First-principles data

Co4HfZrSi4 [C2/m], -2.4% equibiaxial strain in (001); PET-OMat-S (machine-learned potential); V/N: 13.1 A^3/atom
Ti2N2O [Cmc21], +1% uniaxial strain along [100]; PBEsol (remark: doubtful: the k-points may have missed a band edge, or a crossing of bands); me*: 0.94 m_0
In2AsAlN4 [I-42m]; mBJ; calculated smallest direct gap: 1.263 eV
PdCr2RuP4 [P-3m1], -1.2% equibiaxial strain in (0001); MACE-MPA-0 (machine-learned potential); strain energy: 2.667 meV/atom; avg. in-plane stress (+ = tension): -2.668 GPa
Hg5S4Se [Cm]; PBEsol; density: 7.680 g/cm3; average nearest-neighbor distance: 2.558 angstrom; length of lattice vector a: 13.93 angstrom; b lattice parameter: 4.198 angstrom; c-axis length: 10.29 angstrom; lattice parameter β (conventional cell): 119.5 °
AuVO4 [C2/c]; PBE+U; magnetic moment per atom: 0.00 μ_B/atom
manganese diboride [P6/mmm]; BLYP (remark: not the ground state); density of states N(E) averaged over approximately EF ± 0.2 eV: 0.368 states/eV per atom; average Fermi velocity: 4.276 10⁵ m/s; electron spin polarization in an energy window around EF: 3.60 %; maximum spin magnetic moment on a single atom: 1.889 Bohr magnetons [lab value: ordered moment 2.6 μB (for Mn, by neutron diffraction)]
HgZnS2 [P4/mmm]; PET-OMAD-S (machine-learned potential); enthalpy of formation: -0.25 eV atom⁻¹
germanium disulfide [P42/nmc]; r2SCAN+D3(BJ); calculated smallest direct gap: 1.791 eV
TiSiC2 [P3m1], under biaxial strain of +2% in the (0001) plane, other dimensions fixed; LDA; calculated energy gap: 1.13 eV
lanthanum tantalate [P-4m2]; PBE (remark: without LO-TO splitting); highest-frequency Γ mode without LO–TO splitting: 634 1/cm [lab value: LaTaO4 (P21/c): highest zone-centre phonon 832 cm⁻¹ (polycrystal, 97.5% dense, infrared reflectivity fit)]
EuIr12B6 [R-3m]; PBE+U; enthalpy of formation: -0.24 eV atom⁻¹
Hf3ZrO8 [P2/m]; MACE-MPA-0 (machine-learned potential) (remark: without LO-TO splitting); highest-frequency Γ mode without LO–TO splitting: 745 1/cm
polar orthorhombic zirconium dioxide, P = 7.5 GPa; MACE-MPA-0 (machine-learned potential); V/N: 11.4 A^3/atom [lab value: ZrO2 (Pca21) at ambient pressure: volume 11.28 Å³/atom (diffraction)]
Ag3CuAl8 [C222], under biaxial strain of +1.6% in the (001) plane, other dimensions fixed; r²SCAN (remark: doubtful); density of states N(E) averaged over approximately EF ± 0.4 eV: 0.307 states/eV per atom; strain energy: 5.615 meV/atom
Ru2Ni [P-3m1]; PBEsol; density of states N(E) averaged over approximately EF ± 0.2 eV: 1.390 states/eV per atom; average Fermi velocity: 3.636 10⁵ m/s; Hill shear modulus: 142.9 GPa; Young's modulus E in the Hill approximation: 368.1 GPa; elastic stiffness c11: 525.1 GPa; elastic stiffness c12: 221.0 GPa
Zr3N [R-3c]; MACE-MPA-0 (machine-learned potential); Hill shear modulus: 55.62 GPa; Young's modulus E in the Hill approximation: 146.7 GPa; elastic stiffness c11: 205.0 GPa; elastic stiffness c12: 102.5 GPa; elastic stiffness c13: 91.75 GPa; elastic stiffness c33: 231.3 GPa
magnesium tin nitride [P3m1]; PET-MAD-S 1.6 (machine-learned potential); elastic stiffness c44: 55.44 GPa; Poisson's ratio (Voigt–Reuss–Hill average): 0.282; longitudinal sound velocity vl (polycrystalline): 6.466 km s⁻¹; isotropic aggregate VS: 3.563 km s⁻¹; elastic Debye temperature θD: 489.4 K
NaLaTi2O6 [P4/mmm]; r²SCAN; calculated energy gap: 2.39 eV
cubic perovskite calcium titanate, starting from the Pm-3m structure; r²SCAN; density: 3.930 g/cm3; average nearest-neighbor distance: 2.089 angstrom; length of lattice vector a: 3.858 angstrom; min. NN distance for Ti: 1.929 angstrom [lab value: a = 3.81 Å (perovskite (E2_1), indexed as cubic perovskite type); CaTiO3 (orthorhombic phase II, Pnma): density 4.1 g/cm³ (298 K)]
Pb2SnTiO6 [R3m]; SCAN (remark: doubtful: it includes the strain energy of another functional's geometry); E − E(P4/mmm): -24.97 meV/atom
Mg5In [R32]; PET-OMAD-S (machine-learned potential); V/N: 22.2 A^3/atom
BTO [Amm2]; GW (G0W0@PBEsol); calculated smallest direct gap: 4.556 eV [lab value: BaTiO3 (tetragonal, P4mm): smallest direct gap 3.05 eV (single crystal, 298 K, from k^2 extrapolation, optical absorption edge)]
La2MnAlO6 [P4/mmm]; PBE; Fermi-level density of states: 0.219 states/eV per atom; electron spin polarization in an energy window around EF: -52.86 %; maximum spin magnetic moment on a single atom: 3.185 Bohr magnetons
Ba6SnSiO10 [I-42m]; MACE-MPA-0 (machine-learned potential); V/N: 18.4 A^3/atom
orthorhombic silicon disulfide [Ibam]; rVV10; V/N: 24.4 A^3/atom [lab value: volume 24.65 Å³/atom (diffraction)]
MgZn2S2Se [P3m1]; SCAN (remark: doubtful: it includes the strain energy of another functional's geometry); enthalpy of formation: -1.13 eV atom⁻¹
Ti2CN [P3m1]; PET-OMat-S (machine-learned potential); V/N: 9.9 A^3/atom
Hf2ZrMoN4 [P3m1]; TPSS; density of states N(E) averaged over approximately EF ± 0.4 eV: 0.398 states/eV per atom
Au2Bi2SnSb [Pmm2]; PBEsol; density of states N(E) averaged over approximately EF ± 0.4 eV: 0.350 states/eV per atom
paraelectric lithium tantalate, uniaxial strain ε = +2% along [0001]; HSE06@PBE (remark: doubtful: the step to a band edge, which was taken from another method's bands, may not hold here); calculated smallest direct gap: 5.227 eV [lab value: unstrained LiTaO3 (R3c): smallest direct gap 4.9 eV (298 K)]
Ge4SSe3 [Pm]; rev-vdW-DF2; calculated energy gap: 0.76 eV [lab value: GeS0.25Se0.75 (alloy, Pnma): band gap 1.27 eV (nanostructure, diffuse reflectance)]